Calculated properties

| Formula | Space group | System | Functional | Volume [Å³/atom] | experimental value |
|---|---|---|---|---|---|
| vanadium tungsten ruthenium carbide (VWRuC) | P-6m2 | - | HSE06 hybrid DFT | 12 | - |
| As1 N2 S1 Ti4 | P-6m2 | - | HSE12s | 12 | - |
| rubidium lithium mercury fluoride (RbLiHgF6) | P312 | - | PET-MAD-S 1.6 (machine-learned potential) | 17 | - |
| RhAlCu6 intermetallic | P4/mmm | - | r2SCAN meta-GGA | 12 | - |
| Na6Ga2As3P | Cm | - | r²SCAN+D4 | 23 | - |
| CsRb3Ni2O4 | Amm2 | - | SevenNet-l3i5 (machine-learned potential) | 25 | - |
| CeCuGe | P63/mmc | - | HSE06 hybrid DFT | 22 | volume = 21.28 Å³/atom (diffraction) |
| Be2Si2P3Sb | C2 | - | r2SCAN meta-GGA | 18 | - |
| CaLa2Pd3 intermetallic | P4/mmm | - | DFT (PBEsol) | 23 | - |
| radium palladium fluoride (RaPdF6) | R-3m | - | r2SCAN meta-GGA | 15 | - |
| scandium nickel arsenide (Sc2NiAs) | Amm2 | - | SCAN+rVV10 | 17 | - |
| Hg2 Se3 Te1 Zn2 | C2 | - | r2SCAN meta-GGA | 27 | - |
| Hf2CN4 | P-3m1 | -2% uniaxial strain along [0001] | DFT (PBEsol) | 12 | - |
| zirconium niobium selenide (ZrNbSe4) | P2/m | - | r²SCAN+rVV10 | 24 | - |
| AlPd3 intermetallic | Pm-3m | - | rMS-RPBEl | 14 | - |
| VCr3 | Immm | - | r2SCAN meta-GGA | 12 | - |